Simulation summary

TiNbZnSn in #47, Sb-on-Sn substitution, substituted fraction x = 1/8
functional: r2SCAN+SOC
N(E) within ~0.4 eV of E_F: 0.476 states/eV per atom

Ga4B2As5Sb in #156
functional: PET-OMat-S (machine-learned potential)
second-order elastic constant C44: 33.50 GPa
ν (Hill average): 0.270
empirical Vickers hardness estimate: 5.435 GPa

Nb3Si2 in #127
functional: BEEF-vdW
N(E) within ~0.4 eV of E_F: 0.597 states/eV per atom

Zr5Te4 in #87, Fe-on-Zr substitution (12-fold site), substituted fraction x = 1/15
functional: MACE-MPA-0 (machine-learned potential)
substitution energy E_sub: 1.75 eV

Pb4CdS5 in #71, (100) facet, t_film = 8.2 Å
functional: HSE12s
remark: doubtful: it includes the strain energy of another functional's geometry
γ_surf: 0.28 J/m^2

Hf2SnSe6, V substituting for Sn in a sheet, 1 in 4
functional: MACE-MPA-0 (machine-learned potential)
substitution energy E_sub: -0.95 eV

Pd4CuIn in #12, neutral Cu antisite on the Pd site (next to 2 Cu, 3 In and 7 Pd), calculated in a cell of 36 atoms
functional: DFT (LDA)
N(E) within ~0.4 eV of E_F: 0.504 states/eV per atom

CaMgVO4F in #15, Ag-on-Ca substitution, substituted fraction x = 1/4
functional: PBEsol+U
total spin moment per cell: 0.999 Bohr magnetons
largest single-site spin moment (m_max): 0.433 Bohr magnetons

Rb4MnBr6 in R-3c, neutral Rb vacancy (6-fold site), 44-atom cell
functional: HSE06+SOC
calculated widest band gap in the vicinity of the Fermi level: 4.181 eV
calculated electronic gap between occupied and empty levels: 0.098 eV
total spin moment per cell: 19.03 Bohr magnetons
largest single-site spin moment (m_max): 4.567 Bohr magnetons
maximum magnitude of the site-projected orbital moment: 0.010 Bohr magnetons

Mg2HgZn2Te5 in Imm2, neutral Zn-on-Mg antisite, 30-atom cell, from the pure elements
functional: DFT (LDA)
remark: doubtful: it includes the strain energy of another functional's geometry
energy of formation: 1.09 eV

In7PAs4Sb2 in #160, neutral As monovacancy (site 3 of 4), 42-atom simulation cell, with respect to the elemental phases
functional: r2SCAN+SOC
remark: doubtful: it includes the strain energy of another functional's geometry
energy of formation: 2.54 eV

E-phase TiNiSi, neutral Si monovacancy, 24-atom simulation cell, with respect to the elemental phases
functional: TM
remark: doubtful: it includes the strain energy of another functional's geometry
energy of formation: 4.20 eV

hexagonal Gd2O3
functional: DD-r2SCANH
largest single-site spin moment (m_max): 6.936 Bohr magnetons

BiCoO3 in #62, (001) facet, t_film = 10.6 Å
functional: hybrid DFT (HSE06)
ionization potential: 5.03 eV

Mo2Si3C5 in Cm
functional: DFT (r2SCAN)
N(E) within ~0.4 eV of E_F: 0.301 states/eV per atom

SrMnPdAs2 in I-4m2, (100) surface, 6.2 Å film
functional: DFT (r2SCAN)
remark: doubtful
work function: 3.92 eV

VAu6Cu in #47, Pt-on-Cu substitution, substituted fraction x = 1/4
functional: DFT (PBEsol)
lattice parameter a: 3.998 Å
lattice constant b: 4.009 Å
c lattice constant: 8.104 Å
average distance from the impurity site to the 12 nearest atoms: 2.864 Å
ΔV/V (per-atom volumes): 0.605 %

LiBeN in P21/c
functional: PET-OMat-S (machine-learned potential)
atomic volume: 8.5 Å³ per atom
measured: volume 8.58 Å³/atom (diffraction)

AuCu5 in #189, (10-10) facet, t_film = 15.6 Å
functional: DFT (r2SCAN)
γ_surf: 1.60 J/m^2

In2Sn in #12, (001) facet, t_film = 19.5 Å
functional: DFT (PBEsol)
work function: 4.05 eV

2H-TaS2 in #194
functional: HISS
N(E) within ~0.4 eV of E_F: 0.528 states/eV per atom

WRh3 in #59, (100) facet, t_film = 8.6 Å
functional: HISS
remark: doubtful: it includes the strain energy of another functional's geometry
γ_surf: 2.86 J/m^2

LaIr2B2C in I4/mmm, (100) surface, 9.6 Å film
functional: DFT (PBEsol)
N(E) within ~0.2 eV of E_F: 0.426 states/eV per atom

PdAl4Si in #141
functional: DFT (LDA)
remark: doubtful: it includes the strain energy of another functional's geometry
formation energy: -0.35 eV per atom

NbW4Mo in #35, (100) facet, t_film = 9.5 Å
functional: HISS
calculated energy band gap: 0.00 eV

Ta4BiS7 in #12, two solute atoms near each other
functional: HSE12s
N(E) within ~0.4 eV of E_F: 0.425 states/eV per atom

ordered MoSe0.5S1.5 in #6, isolated sheet, thickness of 3 layers
functional: DFT (LDA)
cleavage energy E_cl: 0.35 J/m^2

TaFeIr6 in #51
functional: DFT (r2SCAN)
remark: not the ground state
formation energy: -0.41 eV per atom

Ga3NAsSb in #8, (010) facet, t_film = 3.8 Å
functional: r2SCAN+SOC
CBM depth below vacuum: 3.56 eV

Ga2Al2S2Te3Se in P1
functional: DFT (r2SCAN)
harmonic mean of the directional hole effective masses: 0.540 m_e
G_VRH: 19.32 GPa
polycrystalline Young's modulus (Hill): 47.20 GPa
E_mix (ref. GaAlSSe2 and GaAlSTe2, both Cc): 11.21 meV per atom
ν (Hill average): 0.222
v_L (polycrystal): 3.566 km s⁻¹

Ba5Cr5O14 in #164
functional: HSE12
remark: not the ground state
calculated electronic gap between occupied and empty levels: 2.179 eV
largest single-site spin moment (m_max): 2.813 Bohr magnetons
measured: ordered moment 1.4 μB (5-layer polytype, for Cr, 5 K, neutron powder diffraction)

fluorite-type PtIn2
functional: r2SCAN-L
N(E) within ~0.4 eV of E_F: 0.382 states/eV per atom